crystal	symmetry	system	theory	remark	result	experimental value
alpha-calcium chromite	-	-	r2SCAN+U	-	highest mode slope 4.9 cm-1/GPa; highest mode Gruneisen parameter 1.02; least Gruneisen parameter of modes from 50 cm-1 -0.02; bulk modulus 142 GPa	CaCr2O4 (Pnma): bulk modulus 183 GPa (295 K, synchrotron X-ray diffraction to 16.2 GPa)
MgVO(AsO4)	P212121, No. 19	at a temperature of 300 K	r2SCAN	-	lattice thermal conductivity within one 100 nm grain (a) 1.3 W/(m K); lattice thermal conductivity within one 100 nm grain (b) 1.3 W/(m K); lattice thermal conductivity within one 100 nm grain (c) 1.8 W/(m K)	-
Ir3Sn7	Im-3m	-	r2SCAN	-	mean on site force constant (Ir) 180 N/m; mean on site force constant (Sn) 138 N/m	-
Gd2GeO5	C2/c, No. 15	-	r2SCAN	-	formation energy -3.10 eV per atom	-
SrYScTe4	P2/m, No. 10	-	HSE06	-	electronic permittivity 7.29; refractive index 2.70; birefringence 0.422; reflectance below the gap 0.211; electronic polarisability 38.7 Å³ per formula unit	-
Sn2OF2	C2/m, No. 12	-	r2SCAN+rVV10	without LO-TO splitting	highest zone-center phonon 638 cm⁻¹	-
inverse spinel magnesium orthostannate	Imma, No. 74	-	r2SCAN	-	isochoric specific heat at 298 K 0.558 J/(g K)	-
Pt2CrSe6	C2/m	at 300 K	r2SCAN+rVV10	metallic, and in good metals electrons carry most of the heat; the lattice part leaves out scattering by electrons, so may be too high	lattice thermal conductivity (a) 1.8 W/(m K); lattice thermal conductivity (b) 19 W/(m K); lattice thermal conductivity (c) 5.7 W/(m K)	-